Computed values

Within MACE-MPA-0 (machine-learned potential), tetragonal PbGe9 (I-4m2) (+1% (100) biaxial strain) is found to have an average volume per atom of 25.3 Å³/atom.
HgGeBi2 (I-42d) was studied in MACE-MPA-0 (machine-learned potential), where its average volume per atom equals 36.6 Å³/atom.
orthorhombic PdSiS (Pca2_1) was studied in DFT-r2SCAN, where its average volume per atom equals 16.4 Å³/atom.
tetragonal CSi7 (P-4m2) was studied in GFN1-xTB (tight binding), where its average volume per atom equals 18.8 Å³/atom.
Within DFT-r2SCAN, cubic KNbSe3 (Pm-3m) is found to have an average volume per atom of 26.5 Å³/atom.
Within MACE-MPA-0 (machine-learned potential), monoclinic HfMoSn2S8 (C2/m) is found to have an average volume per atom of 23.0 Å³/atom.
Within DFT-r2SCAN, cubic Sr4Te3S (Pm-3m) is found to have an average volume per atom of 35.5 Å³/atom.
Within DFT-r2SCAN, orthorhombic CoNiSi2 (Pmc2_1) (-1% (001) biaxial strain) is found to have an average volume per atom of 11.5 Å³/atom.
Within DFT-r2SCAN, cubic Ti3AlN (Pm-3m) (-1.5% (111) biaxial strain) is found to have an average volume per atom of 13.8 Å³/atom.
YFe2Al2 (I4/mmm) (spins ferromagnetic) was studied in DFT-r2SCAN (remark: doubtful), where its average volume per atom equals 17.0 Å³/atom.
C6FI2N3O6 (C2) (-1% uniaxial strain along [001]) was studied in r²SCAN+D3(BJ), where its average volume per atom equals 16.2 Å³/atom.
Within DFT-PBEsol, rhombohedral ZnCN2 (R-3m) is found to have an average volume per atom of 10.5 Å³/atom. Experimentally, ZnCN2 (I-42d) has a volume of 13.16 Å³/atom (293 K, diffraction).
Within HSE06+D3(BJ), monoclinic Hf2NbSnS8 (P2/m) ([001] axis strained uniaxially by -1%) is found to have an average volume per atom of 20.4 Å³/atom.
tetragonal Ru3RhNiAl5 (P4mm) was studied in r²SCAN+rVV10, where its average volume per atom equals 12.9 Å³/atom.
Pb2Hg3Te5 (I-4m2) was studied in DFT (LDA), where its average volume per atom equals 38.0 Å³/atom.
Within HSE12s, tetragonal ScPt3Ge (P4mm) is found to have an average volume per atom of 18.0 Å³/atom.
trigonal FeCo9Pd2 (P3m1) was studied in HSE03, where its average volume per atom equals 12.8 Å³/atom.
Within DFT-PBEsol, Mn3VRh4 (Im-3m) is found to have an average volume per atom of 13.4 Å³/atom.
cubic CrMn2Ni (Fm-3m) was studied in DFT-PBEsol (remark: doubtful), where its average volume per atom equals 11.3 Å³/atom.
tetragonal Sr2FeTaO6 (P4/mmm) (+1% (001) biaxial strain) was studied in DFT-r2SCAN, where its average volume per atom equals 12.9 Å³/atom. Experiment gives unstrained Sr2FeTaO6 (P21/c) a volume of 12.57 Å³/atom (diffraction).
Within rev-vdW-DF2, rhombohedral CS14 (R-3m) (at 1.5 GPa) is found to have an average volume per atom of 22.7 Å³/atom. Measurements on CS14 (R-3m) at ambient pressure find a volume of 25.30 Å³/atom (diffraction).
Within DFT-PBEsol, antifluorite Mg2Ge (Fm-3m) (-1% uniaxial strain along [001]) is found to have an average volume per atom of 21.3 Å³/atom.
Within DFT-HSE06, orthorhombic In7Pb5 (Pmm2) (+2.25% (001) biaxial strain) is found to have an average volume per atom of 29.0 Å³/atom.
monoclinic MnAu3Al (P2_1/m) was studied in DFT-PBEsol, where its average volume per atom equals 15.8 Å³/atom.